Computed values

Formula, Space group, Functional, Orientation-averaged shear modulus G [GPa], Isotropic modulus of elasticity E [GPa], Effective isotropic Poisson ratio, C11 [GPa], C12 [GPa], C13 [GPa], experiment
benitoite (TiBaSi3O9), -, optB88-vdW, 57.3, 148, 0.287, 186, 66.9, 81.4, -
zincblende CdTe, -, AM05, 14.8, 39.3, 0.329, 50.6, 32.3, 32.3, "shear modulus = 14.2 GPa, Young's modulus = 36.52 GPa (cubic), Poisson's ratio = 0.41 (zincblende), C11 = 53.6 GPa (300 K), C12 = 38.4 GPa (zincblende, 77 K)"
BiCuOSe, P4/nmm, BLYP, 12.2, 34.3, 0.404, 113, 40.2, 39.3, "Young's modulus = 76.5 GPa (298 K), Poisson's ratio = 0.25 (298 K)"
HfB2O5, P21/c, RPBE, 125, 312, 0.246, 363, 121, 88.3, -
Be4B, P4/nmm, r2SCAN+D3, 167, 362, 0.0826, 401, -20.4, 50.7, "shear modulus = 135 GPa (ceramic, contains BeO and BeB2 impurities and some porosity), Poisson's ratio = 0.094 (ceramic, 1.5% voids)"
B1 YS, -, vdW-DF2, 36.7, 96.0, 0.306, 194, 26.7, 26.7, "shear modulus = 48.88 GPa (NaCl type, polycrystal), Young's modulus = 125.5 GPa (single crystal, isotropic average of ultrasonic single-crystal elastic constants), Poisson's ratio = 0.284 (NaCl type, polycrystal), C11 = 250 GPa, C12 = 20 GPa"
brucite (MgO2H2), -, r2SCAN0, 42.9, 102, 0.191, 179, 50.5, 13.2, "shear modulus = 33.4 GPa (Brillouin elastic constants), C11 = 156.7 GPa (brucite, trigonal, single crystal, 300 K, Brillouin scattering), C12 = 44.4 GPa (brucite (CdI2-type, trigonal), single crystal, 300 K, Brillouin spectroscopy), C13 = 12 GPa (brucite, trigonal, single crystal, 300 K, Brillouin scattering)"
Tb3Fe5O12, Ia-3d, r2SCAN+rVV10, 76.7, 200, 0.307, 279, 120, 120, -
cubic BiPdEr, "F-43m, #216", r2SCAN, 42.9, 111, 0.295, 142, 64.3, 64.3, "Young's modulus = 110 GPa (half-Heusler, polycrystal, PEM)"
rocksalt KCl, -, B3LYP, 9.63, 24.2, 0.256, 36.8, 6.4, 6.4, "shear modulus = 9.47 GPa (300 K), Young's modulus = 24.25 GPa (NaCl structure, polycrystal, 298 K, Voigt-Reuss-Hill average of single-crystal constants, from single-crystal elastic constants), Poisson's ratio = 0.27 (sylvite), C11 = 40 GPa (NaCl type, single crystal), C12 = 6.6 GPa (single crystal, 300 K)"
L12 Rh3Zr, "Pm-3m, #221", OFR2, 124, 316, 0.276, 352, 176, 176, -
Au, Fm-3m, BEEF-vdW, 17.4, 49.7, 0.428, 128, 108, 108, "shear modulus = 27.9 GPa (fcc), Young's modulus = 78 GPa (fcc), Poisson's ratio = 0.44 (annealed), C11 = 190 GPa, C12 = 157 GPa (fcc, single crystal, 298 K)"
rocksalt EuO, -, LAK, 62.1, 157, 0.267, 214, 62.2, 62.2, "C11 = 192 GPa (78 K), C12 = 42.5 GPa (single crystal, 78 K, ultrasonic velocities)"
cubic PdErSb, "F-43m, #216", r2SCAN+D3, 52.2, 134, 0.286, 167, 73.7, 73.7, "Young's modulus = 123 GPa (half-Heusler, polycrystal, PEM)"
half-Heusler SnNiTi, "F-43m, #216", r2SCAN0, 83.7, 212, 0.265, 268, 91.5, 91.5, "shear modulus = 67.5 GPa (half-Heusler, isotropic polycrystal, printed as c44, RUS), Young's modulus = 171.6 GPa (half-Heusler, polycrystal, RUS), Poisson's ratio = 0.271 (half-Heusler, polycrystal, RUS)"
skutterudite CoAs3, Im-3, PBE+D3, 90.2, 218, 0.210, 265, 55.5, 55.5, -
calcite CaCO3, -, vdW-DF3-opt2, 33.4, 88.3, 0.322, 160, 65.2, 60.5, "shear modulus = 31.74 GPa (calcite, 298 K, Hill average from measured single-crystal stiffnesses, ultrasonic pulse), Young's modulus = 88.3 GPa (polycrystal, compacted powder, extrapolated to zero porosity, four-point beam bending), Poisson's ratio = 0.32 (calcite), C11 = 144.5 GPa (calcite, single crystal, 298 K), C12 = 53.9 GPa (calcite), C13 = 51.2 GPa (calcite, single crystal)"
brownmillerite-type Fe2Ca2O5, -, PBE+D3, 49.5, 131, 0.326, 185, 92.1, 88.9, -
tetragonal GaAgS2, -, revPBE+D3, 10.4, 29.7, 0.425, 84.8, 56.9, 59.0, "shear modulus = 19 GPa, Young's modulus = 52 GPa, Poisson's ratio = 0.37, C11 = 86.5 GPa (chalcopyrite), C12 = 58.4 GPa (tetragonal, single crystal, 298 K), C13 = 59.2 GPa (tetragonal, single crystal, 298 K)"
cubic BaZrO3, Pm-3m, HSEsol, 107, 266, 0.247, 346, 90.3, 90.3, "shear modulus = 103 GPa, Young's modulus = 240.5 GPa (polycrystal, 96% dense, 298 K), Poisson's ratio = 0.237 (polycrystal, 96% dense, 298 K)"
chalcopyrite ZnGeP2, "I-42d, #122", BLYP, 46.2, 111, 0.201, 106, 39.0, 40.3, -
NaSi3BO8, P-1, rev-vdW-DF2, 47.4, 117, 0.235, 213, 13.5, 48.7, -
cubic K2ZnC4N4, "Fd-3m, #227", AM05, 4.86, 13.1, 0.352, 22.9, 10.8, 10.8, -
Ti3AlC2, P63/mmc, vdW-DF3-opt2, 131, 310, 0.184, 364, 78.3, 73.1, "shear modulus = 124 GPa (295 K, pulse-echo ultrasound), Young's modulus = 297 GPa, Poisson's ratio = 0.2 (295 K, pulse-echo ultrasound)"